First-principles data

WC predicts that Heusler AlCo2Ti (Fm-3m, no. 225) has a density of electronic states g(E) within roughly 0.2 eV on either side of the Fermi level of 0.460 states/eV per atom, a mean carrier speed at the Fermi energy of 3.121 10⁵ m/s, a spin polarization ratio near the Fermi energy of 67.89 % and a highest spin magnetic moment among all atomic sites of 0.582 μ_B. As measured, it has an ordered moment of 0.35 μB (for Co).
PBEsol predicts that Ag substituting for Ni in Ni3In (P63/mmc) (8.33% Ag) (remark: doubtful) has a cell spin magnetic moment of 0.614 μ_B.
PBEsol gives indium-site lead (site 3 of 3) in In3N2P (Cmc21, no. 36) (1 in every 12 substituted) a cell length a of 3.765 Å, a lattice parameter b of 19.69 Å, a lattice parameter c of 6.040 Å, a doped-site bond distance d_avg, averaged over the 2 nearest neighbours of 2.304 Å and a ΔV_atom/V_atom of 1.738 %.
vdW-DF-cx gives the neutral phosphorus vacancy (site 4 of 4) in Al7GaN4P4 (Cm, no. 8) (48-atom host supercell) a cell spin magnetic moment of 1.078 μ_B and a highest spin magnetic moment among all atomic sites of 0.394 μ_B.
LDA gives MnLaGe (P4/nmm, no. 129) a density of electronic states g(E) within roughly 0.4 eV on either side of the Fermi level of 0.965 states/eV per atom, a spin polarization ratio near the Fermi energy of -23.84 % and a highest spin magnetic moment among all atomic sites of 3.909 μ_B. Experimentally, MnLaGe (P4/nmm) has an ordered moment of 2.41 μB (for Mn, 280 K, neutron powder diffraction).
r²SCAN predicts that Sb substituting for Se in a sheet of Mg2SeI2 (1 in 7) has an ionisation energy of 5.99 eV.
SOGGA predicts that the neutral scandium vacancy (12-fold site) in Ga5Cu6Sc3 (C2/m, no. 12) (relative to the pure elements, supercell of 28 atoms) (remark: doubtful: it includes the strain energy of another functional's geometry) has a ΔEf of 3.18 eV.
r2SCAN+rVV10 predicts that the (100) Sn2Zn2Sr surface (P21/m, no. 11) (4.7 Å thick layer) has an E_surf of 0.78 J m-2.
r²SCAN gives the (010) ZnAgNiLa2 surface (P21/m, no. 11) (9.0 Å thick layer) a mean nearest-neighbour distance of 2.637 Å, a vertical distance between the film's topmost and bottommost nuclei of 6.761 Å and a smallest interatomic separation of 2.420 Å.
r²SCAN predicts that strontium-site barium in CuSr2O3 (Immm, no. 71) (1 in every 10 substituted) has a density of electronic states g(E) within roughly 0.4 eV on either side of the Fermi level of 0.124 states/eV per atom.
PBEsol gives TiHfCd2O6 (R3, no. 146) a threshold energy for strong absorption (10 per micrometer) of 3.470 eV, a reflectance R at λ = 589 nm of 17.85 %, a real refractive index (589 nm) of 2.463, a k at 589 nm of 0.000, a real refractive index (193 nm) of 2.444 and a k at 193 nm of 1.290.
r²SCAN gives In3AsSb2 (Cm, no. 8) a density of electronic states g(E) within roughly 0.4 eV on either side of the Fermi level of 0.356 states/eV per atom.
WC predicts that the (100) GaAu2BaSi surface (P4/nmm, no. 129) (9.1 Å thick layer) has a work function Φ of 3.61 eV.
r²SCAN gives the (010) surface of LuSeO3F (P21/m) (10.3 Å film) an E_surf of 0.53 J m-2.
HSE06 predicts that the (100) Ag3AsS4 surface (Pmn21, no. 31) (11.6 Å thick layer) has a calculated minimum direct energy gap of 2.281 eV.
HSE06 gives Pb2CaTe3 (Immm, no. 71) a cell length a of 4.581 Å, a lattice parameter b of 6.476 Å, a lattice parameter c of 13.78 Å, a ρ_calc of 6.802 g/cm^3, a mean nearest-neighbour distance of 3.223 Å and a smallest interatomic separation of 3.208 Å.
HSE06 gives the neutral selenium vacancy (site 2 of 4) in a sheet of ReNb3Se8 (relative to the pure elements, supercell of 36 atoms) (remark: doubtful: it includes the strain energy of another functional's geometry) a ΔEf of 2.86 eV.
PBEsol gives Sn4Cu3CoAg2Ni6 (Cm, no. 8) an average volume per atom of 13.6 Å³/atom.
PBEsol predicts that tin-site bismuth (site 1 of 3) in Sn3Si5Ge8 (Pm, no. 6) (1 in every 6 substituted) has a density of electronic states g(E) within roughly 0.4 eV on either side of the Fermi level of 0.175 states/eV per atom.
PET-OMat-S (machine-learned potential) predicts that the (010) InBiO3 surface (Pna21, no. 33) (5.6 Å thick layer) has an E_surf of 0.53 J m-2.
MS0 gives the neutral titanium vacancy in Zn2Ti3N (P4132, no. 213) (24-atom host supercell) a density of electronic states g(E) within roughly 0.4 eV on either side of the Fermi level of 0.792 states/eV per atom.
LDA gives the (110) rock-salt BiPu surface (6.7 Å thick layer) (remark: not the ground state) a density of electronic states g(E) within roughly 0.2 eV on either side of the Fermi level of 6.039 states/eV per atom, a spin polarization ratio near the Fermi energy of 92.41 % and a highest spin magnetic moment among all atomic sites of 5.333 μ_B.
r2SCAN+rVV10 gives tin-site gold in orthorhombic SnCd2O4 (1 in every 4 substituted) a calculated widest band gap in the vicinity of the Fermi level of 0.551 eV and a calculated E_LUMO − E_HOMO of 0.000 eV.
PBEsol predicts that the (010) CuV9 surface (Cmmm, no. 65) (7.9 Å thick layer) has an E_surf of 2.57 J m-2.
OFR2 predicts that Cd substituting for Ni in FePt2Ni (P4/mmm) (12.5% Cd) has a density of electronic states g(E) within roughly 0.4 eV on either side of the Fermi level of 0.824 states/eV per atom, a spin polarization ratio near the Fermi energy of -55.54 %, a cell spin magnetic moment of 37.52 μ_B and a highest spin magnetic moment among all atomic sites of 3.240 μ_B.
EAM (force field) predicts that Ni5Cu7 (P3m1) has an elastic constant C44 of 47.38 GPa and a Hill-averaged Poisson ratio of 0.301.
PET-OMAD-S (machine-learned potential) gives the neutral barium vacancy in RhSrBaGe (R3m, no. 160) (relative to the pure elements, supercell of 28 atoms) a ΔEf of 1.67 eV.
EAM (force field) gives the (11-20) AlCu6Co surface (R-3m, no. 166) (10.1 Å thick layer) an E_surf of 1.52 J m-2.
PBEsol gives the neutral cadmium vacancy (site 3 of 4) in Zn3Cd4Te7 (Imm2, no. 44) (relative to the pure elements, supercell of 28 atoms) a ΔEf of 2.35 eV.
LDA gives the (001) Al3Y2Si2 surface (C2/m, no. 12) (12.9 Å thick layer) (remark: doubtful: it includes the strain energy of another functional's geometry) an E_surf of 1.55 J m-2.
HSE06 gives the neutral lead vacancy (site 2 of 3) in Pb6MgS7 (P-1, no. 2) (relative to the pure elements, supercell of 28 atoms) (remark: doubtful: it includes the strain energy of another functional's geometry) a ΔEf of 2.77 eV.
r²SCAN gives a (001) film of Sr2NF (approximately 13 Å thick, with Br on the outermost F sites) an electron affinity (EA) of 2.54 eV.